DFT results

Compound, Space group, Case, Functional, Theoretical largest energy gap near the Fermi level [eV], Theoretical highest occupied to lowest unoccupied eigenvalue gap [eV], experimental value
B3N2P, "Cm, monoclinic", -, PBE+D3(BJ), 1.144, 1.144, -
BN, "P-6m2, hexagonal", -, GFN1-xTB (tight binding), 3.972, 3.972, optical gap 6.04 eV (deep-UV cryogenic micro-photoluminescence of the exciton)
InGaS3, R3c, -, GGA-PBE, 0.217, 0.217, InGaS3 (P61): band gap 2.73 eV (imaging spectroscopic ellipsometry)
HfSn2S5Se, -, 2D sheet, DFT-LDA, 0.449, 0.449, -